[PBEsol] theta-Al2O3(001) slab (C2/m), 10.9 Å thick film: electron affinity = 3.85 eV [measured: Al2O3 (phase not stated): electron affinity = 1.92 eV]
[r2SCAN] S1 Se2 Zn3 (R3): energy of formation = -0.88 eV per atom
[HSE06] As2 In3 P1(100) slab (Imm2), 6.4 Å thick film: ionization potential = 5.38 eV
[PBEsol] Ti3NbCN3 (Cm), (010) surface, 7.5 Å film: surface energy = 3.12 J/m²
[PBEsol] B20 OsSi, neutral V_Si, 32-atom supercell: mean outward shift of the defect site's first shell of neighbours = -0.020 Å, largest shift of a host atom = 0.117 Å
[PBE] tetragonal LaC2 (I4/mmm), (110) surface, 5.5 Å film: density of states within about 0.2 eV of the Fermi level = 0.327 states/eV per atom
[PBEsol] LiGaS2 (Pna21), (010) surface, 3.9 Å film: mean distance to the nearest neighbour = 2.236 Å, distance between the film's outermost nuclei = 2.568 Å, shortest distance between two atoms = 2.160 Å
[PBE] ordered Hf0.5Ti0.5N (P2/m), W_Ti (site 2 of 2), substitution level 1/6: lattice constant a = 4.413 Å, lattice constant b = 4.417 Å, lattice constant c = 6.990 Å, mean distance from the doped site to its 6 nearest neighbours = 2.241 Å, change in volume per atom = 0.227 %
[PET-OMat-S+D3(BJ) (machine-learned potential)] ordered Cd0.5Zn0.5Se0.5S0.5 (I212121): energy of mixing from CdZnS2 and CdZnSe2 in the P-4m2 structure = 3.208 meV/atom
[RPBE] alpha-PbF2 (Pnma), (010) surface, 9.6 Å film: ionization potential = 5.91 eV
[PET-OMat-S (machine-learned potential)] Al4 As1 In2 P5 (P3m1): elastic constant C44 = 33.65 GPa, highest zone-centre vibration of the computed cell = 444.0 cm⁻¹, energy of mixing from InAl2As3 and InAl2P3 in the P3m1 structure = 5.306 meV/atom, Poisson's ratio (Hill average) = 0.267, Vickers hardness (empirical estimate) = 5.899 GPa, longitudinal speed of sound in a polycrystal = 6.007 km/s
[HSE06@PBE] Mg2 O8 Sn3 (P63mc), neutral V_Mg (4-fold site), 26-atom supercell (remark: doubtful): theoretical widest gap near the Fermi level = 1.923 eV
[LDA] chalcopyrite-type ZnSiP2, neutral V_Zn, vs. pure elements, 32 atoms/cell (remark: doubtful): defect formation energy = 3.11 eV
[r2SCAN+rVV10] rucklidgeite (PbBi2Te4), 2D slab, 2-layer slab: theoretical smallest direct gap = 0.807 eV
[r2SCAN] monoclinic Cu2GeS3 (Cc), (010) surface, 11.2 Å film: surface energy = 0.48 J/m²
[SCAN] MnCr2S4 (I41/amd): largest spin moment on one atom = 4.148 μB [measured: MnCr2S4 (Fd-3m): ordered moment = 4.7 μB (powder, for Mn, 4.2 K, neutron diffraction)]